Simulation summary

monoclinic C<sub>13</sub>H<sub>9</sub>BrN<sub>2</sub>O<sub>2</sub>S in No. 14
functional: r²SCAN+D3(BJ)-ATM
remark: doubtful
hole mass (harmonic mean over directions): 6.099 m_e

tetragonal Fe<sub>2</sub>BaSe<sub>4</sub> in No. 87, ε<sub>biax</sub> = +1.5% in the (001) plane
functional: PBEsol
remark: not the ground state
lattice constant a: 7.880 Å
lattice constant c: 5.149 Å
density: 5.868 g/cm³
mean distance to the nearest neighbour: 2.416 Å
shortest distance from Se to its first shell of neighbours: 2.251 Å
longest distance from Se to its first shell of neighbours: 2.251 Å
measured: unstrained Fe2BaSe4 (I4/m): a = 8.015, c = 5.494 Å (295 K, powder X-ray diffraction)

Na2O in Pnma
functional: PBEsol
formation energy: -1.2 eV per atom
measured: Na2O (Fm-3m): formation enthalpy -414.22 kJ/mol (298.15 K)

tetragonal Ca<sub>2</sub>TeSO<sub>8</sub> in No. 115
functional: r2SCAN
formation energy: -2.0 eV per atom

monoclinic ordered Hf<sub>0.5</sub>Zr<sub>0.5</sub>Se<sub>1.5</sub>Te<sub>0.5</sub> in No. 6
functional: MS-B86bl
remark: doubtful: it includes the strain energy of another functional's geometry
formation energy: -1.2 eV per atom

monoclinic V<sub>3</sub>CuO<sub>8</sub> in No. 12, ε<sub>biax</sub> = +1% in the (010) plane
functional: TASK
remark: doubtful: the result may have an error that comes from the set-up or the analysis
net magnetic moment: 0.1 μB per atom

VSn in I4/mmm
functional: LDA
density of states within about 0.2 eV of the Fermi level: 0.843 states/eV per atom
mean Fermi velocity: 2.875 10⁵ m/s

cubic RhAuRb<sub>2</sub>F<sub>6</sub> in No. 225
functional: BLYP
remark: doubtful: it includes the strain energy of another functional's geometry
formation energy: -2.0 eV per atom

cubic Fe<sub>3</sub>V in No. 221
functional: r2SCAN
remark: doubtful
density of states within about 0.2 eV of the Fermi level: 0.965 states/eV per atom
mean Fermi velocity: 2.228 10⁵ m/s
spin polarisation near the Fermi level: -93.04 %
largest spin moment on one atom: 2.377 μB

monoclinic AlLaSiO<sub>5</sub> in No. 15
functional: LAK
remark: doubtful
mean electron effective mass: 5.84 electron masses

tetragonal ScCuS<sub>2</sub> in No. 115, in the CuInS<sub>2</sub> lattice
functional: r²SCANh
calculated smallest direct gap: 2.683 eV
median energy of the optical transitions: 5.400 eV
measured: unstrained ScCuS2 (P3m1): smallest direct gap 2.3 eV (optical absorption)

ZrSiC2 in P63mc
functional: PET-OMAD-S (machine-learned potential)
lowest optical phonon at the zone centre (negative if imaginary): 60.99 cm⁻¹

cubic AlCu<sub>2</sub>Ti in No. 221
functional: PBEsol
volume: 13 Å³ per atom
measured: AlCu2Ti (Fm-3m): volume 13.66 Å³/atom (diffraction)

tetragonal Ag<sub>2</sub>Pt<sub>5</sub>Zr in No. 139
functional: MACE-MPA-0 (machine-learned potential)
shear modulus (Hill average): 59.40 GPa
Young's modulus (Hill average): 157.9 GPa
elastic constant C11: 215.6 GPa
elastic constant C12: 137.4 GPa
elastic constant C13: 122.8 GPa
elastic constant C33: 196.3 GPa

Ba2SrIn2As4 in C2/m, +2.4% biaxial strain in the (001) plane
functional: HSE06
lattice constant a: 17.16 Å
lattice constant b: 4.457 Å
lattice constant c: 7.789 Å
density: 5.258 g/cm³
mean distance to the nearest neighbour: 2.866 Å
shortest distance from In to its first shell of neighbours: 2.606 Å

tetragonal Al<sub>2</sub>CuAg<sub>2</sub> in No. 139
functional: LAK
density of states within about 0.2 eV of the Fermi level: 0.275 states/eV per atom

C22H18B2 in P21/c
functional: HSE06+D3
calculated band gap: 3.0 eV

rhombohedral PdRuSi<sub>4</sub> in No. 166
functional: r²SCAN+rVV10
density of states within about 0.2 eV of the Fermi level: 0.345 states/eV per atom

rhombohedral SnCaCl<sub>6</sub> in No. 148
functional: PET-OMat-S (machine-learned potential)
bulk modulus: 16 GPa

monoclinic C<sub>2</sub>H<sub>12</sub>In<sub>2</sub>N<sub>2</sub> in No. 14
functional: rVV10
hole mass (harmonic mean over directions): 1.502 m_e

K2Au2SnTe4 in C222
functional: r2SCAN
remark: doubtful: the gap is so narrow that the bands may be inverted
hole mass (harmonic mean over directions): 0.638 m_e

trigonal In<sub>2</sub>CuAu<sub>3</sub> in No. 156
functional: optB88-vdW
remark: doubtful: it includes the strain energy of another functional's geometry
formation energy: 0.1 eV per atom

tetragonal Lu<sub>2</sub>GeO<sub>2</sub> in No. 139
functional: MACE-MPA-0 (machine-learned potential)
volume: 17 Å³ per atom

orthorhombic IrMn<sub>2</sub>O<sub>4</sub> in No. 74, Imma configuration, 62% heteroatomic pairs
functional: HSE06
remark: not the ground state; doubtful: it includes the strain energy of another functional's geometry
formation energy: -1.1 eV per atom

Zr3Bi2Sb in Cmcm
functional: MACE-MPA-0 (machine-learned potential)
remark: without LO-TO splitting
highest zone-center phonon frequency: 160 cm⁻¹

γ-Ti<sub>3</sub>O<sub>5</sub> in No. 15
functional: GFN1-xTB (tight binding)
remark: doubtful: the average over energy may be far from the value at the Fermi level itself, and can even change the other way
density of states within about 0.4 eV of the Fermi level: 1.383 states/eV per atom

orthorhombic IrRuNb<sub>2</sub>O<sub>8</sub> in No. 44, (001) plane strained biaxially by +1.5%, remaining dimensions unchanged
functional: PBEsol+DMFT
largest lasting moment of a d shell in the paramagnet: 0.821 μB
largest instantaneous moment of a d shell: 1.430 μB

tetragonal Bi<sub>2</sub>SnIn<sub>9</sub> in No. 123
functional: PET-OMat-S (machine-learned potential)
formation energy: 0.0 eV per atom

double perovskite NbLa<sub>2</sub>LiO<sub>6</sub>, ε<sub>biax</sub> = -2.4% in the (001) plane
functional: SevenNet-0 (machine-learned potential)
energy relative to the unstrained cell: 7.352 meV/atom
mean in-plane stress, positive in tension: -3.740 GPa

CaCdZnSi2 in I-4m2
functional: LDA
density of states within about 0.2 eV of the Fermi level: 0.296 states/eV per atom

cubic MnMoVGe in No. 216
functional: SOGGA
remark: not the ground state
formation energy: -0.1 eV per atom

orthorhombic TaInO<sub>4</sub> in No. 63, ε<sub>biax</sub> = -0.8% in the (001) plane
functional: PBEsol
hole mass (harmonic mean over directions): 1.448 m_e
energy relative to the unstrained cell: 0.940 meV/atom
mean in-plane stress, positive in tension: -1.270 GPa